{"compound": "Rb2BrI", "space_group": "P4/mmm", "method": "SevenNet-l3i5 (machine-learned potential)", "cell volume per atom [Å³ per atom]": 48.3}
{"compound": "KNaAu2", "space_group": "P4/mmm", "method": "PET-OMAD-S (machine-learned potential)", "cell volume per atom [Å³ per atom]": 25.0}
{"compound": "Co5NiCu2", "space_group": "P2/m", "method": "DFT (PBEsol)", "cell volume per atom [Å³ per atom]": 10.6}
{"compound": "GaAl5AsP5", "space_group": "Pmm2", "method": "DFT-LDA", "cell volume per atom [Å³ per atom]": 20.3}
{"compound": "cesium titanium trichloride (CsTiCl3)", "space_group": "Pm-3m", "method": "SevenNet-l3i5 (machine-learned potential)", "remark": "not the ground state", "cell volume per atom [Å³ per atom]": 26.3}
{"compound": "Ge2S3Se", "space_group": "P1", "method": "r2SCAN meta-GGA", "cell volume per atom [Å³ per atom]": 25.3}
{"compound": "HfSnS3O", "space_group": "Cm", "method": "r2SCAN meta-GGA", "cell volume per atom [Å³ per atom]": 20.9}
{"compound": "Cs2CuNbSe4", "space_group": "Fddd", "method": "MACE-MPA-0 (machine-learned potential)", "cell volume per atom [Å³ per atom]": 36.1, "measured": "volume = 33.39 Å³/atom (293 K, diffraction)"}
{"compound": "lanthanum monosulfide (LaS)", "space_group": "Immm", "method": "DFT (PBEsol)", "cell volume per atom [Å³ per atom]": 24.4, "measured": "LaS (Fm-3m): volume = 25.08 Å³/atom (diffraction)"}
{"compound": "rutile vanadium dioxide", "method": "PET-OMat-S (machine-learned potential)", "remark": "doubtful: it relaxed to a cell whose proportions differ from the given one's by over 8%", "cell volume per atom [Å³ per atom]": 10.3, "measured": "volume = 9.77 Å³/atom (diffraction)"}
{"compound": "Hf2SnPbSi4O16", "space_group": "Imm2", "method": "DFT (PBE)", "cell volume per atom [Å³ per atom]": 10.4}
{"compound": "cesium strontium chloride (CsSrCl3)", "space_group": "Cmcm", "method": "PET-MAD-S 1.6 (machine-learned potential)", "cell volume per atom [Å³ per atom]": 34.5}